{"compound": "TaNBr", "space_group": "Cmmm", "method": "PET-OMat-S (machine-learned potential)", "E_form [eV/atom]": -0.63}
{"compound": "InGaAl2N4", "space_group": "P3m1", "method": "GW (G₀W₀@PBE)", "computed energy band gap [eV]": 2.13}
{"compound": "VMnZn₆", "space_group": "P4/mmm", "method": "PBEsol", "remark": "doubtful", "E_form [eV/atom]": -0.04}
{"compound": "ordered Hf₀.₅Ti₀.₅N", "space_group": "Pmmn", "method": "PBE", "mean atomic volume [Å³/atom]": 10.7}
{"compound": "NiZn5O6", "space_group": "P3m1", "system": "+1% biaxial strain in the (0001) plane", "method": "rigid-ion Morse (force field)", "elastic strain energy [meV atom⁻¹]": 1.239, "average of the two in-plane principal stresses (tension taken as positive) [GPa]": 1.657}
{"compound": "LiInCl₄", "space_group": "R3̄m", "system": "external pressure of 4 GPa", "method": "PBE", "mean atomic volume [Å³/atom]": 21.2}
{"compound": "SiGe", "space_group": "Pmma", "system": "-3% biaxial strain in the (010) plane", "method": "PET-OMAD-S (machine-learned potential)", "mean atomic volume [Å³/atom]": 20.4}
{"compound": "Sn2S3Se", "space_group": "P3m1", "system": "-1% biaxial strain in the (0001) plane", "method": "PBE+D3(BJ)", "ε_⊥ (normal to the (0001) plane) [%]": 0.777}
{"compound": "Y3Ru", "space_group": "Pnma", "system": "-3% biaxial strain in the (001) plane", "method": "PBEsol", "elastic strain energy [meV atom⁻¹]": 16.39, "average of the two in-plane principal stresses (tension taken as positive) [GPa]": -3.377}
{"compound": "Fe2C", "space_group": "Pnnm", "system": "+3% biaxial strain in the (100) plane, other dimensions held", "method": "SevenNet-l3i5 (machine-learned potential)", "elastic strain energy [meV atom⁻¹]": 17.47, "average of the two in-plane principal stresses (tension taken as positive) [GPa]": 9.845}
{"compound": "rutile-type ZrO₂", "system": "(001) in-plane biaxial strain of +3.6%", "measured": "unstrained ZrO2 (monoclinic, P21/c): highest zone-centre phonon = 753 cm⁻¹ (powder, Raman spectroscopy)", "method": "PET-MAD-S 1.6 (machine-learned potential)", "remark": "without LO-TO splitting", "ω_max(Γ) [cm^-1]": 724}
{"compound": "PbGeSi₆", "space_group": "P3m1", "method": "GFN1-xTB (tight binding)", "elastic stiffness c33 [GPa]": 125.2, "elastic stiffness c44 [GPa]": 21.57}